{"compound": "SnPb3", "space_group": "Fm-3m, cubic", "method": "PBE", "V/N [Å^3/atom]": 31.2}
{"compound": "ScYAl2O6", "space_group": "R32, rhombohedral", "system": "at 3 GPa", "method": "PBEsol", "V/N [Å^3/atom]": 9.6}
{"compound": "zinc-blende ZnSe", "space_group": "F-43m, cubic", "system": "+2.4% biaxial strain in the (001) plane", "method": "r2SCAN", "V/N [Å^3/atom]": 23.0, "measured": "unstrained ZnSe (F-43m): volume = 22.55 Å³/atom (diffraction)"}
{"compound": "AuInI4", "space_group": "C2/m, monoclinic", "system": "at 2 GPa", "method": "MACE-MPA-0+D3(BJ) (machine-learned potential)", "V/N [Å^3/atom]": 31.1}
{"compound": "TaZn2", "space_group": "Fd-3m", "method": "PBE", "V/N [Å^3/atom]": 14.9}
{"compound": "RuCo3", "space_group": "C2/m, monoclinic", "method": "PBE", "V/N [Å^3/atom]": 11.6}
{"compound": "Ga4AlP5", "space_group": "R3m, rhombohedral", "method": "GFN1-xTB (tight binding)", "V/N [Å^3/atom]": 22.3}
{"compound": "Zn2Sn3O8", "space_group": "C2/m, monoclinic", "system": "at 3 GPa", "method": "PET-OMat-S (machine-learned potential)", "V/N [Å^3/atom]": 12.6}